DFT results

[SevenNet-0 (machine-learned potential)] silver chromium disulfide [R3m], uniaxial strain ∥ [1-100]: +1.5%: volume = 18.7 Å^3/atom; vs lab value: unstrained AgCrS2 (R3m): volume = 18.11 Å³/atom (diffraction)
[DFT-PBEsol] Si3Ge5 [Pmm2], +1.5% (100) biaxial strain, out-of-plane dimension fixed: ΔE vs. the undeformed cell = 5.736 meV/atom, half-trace of the in-plane stress tensor (compression negative) = 2.755 GPa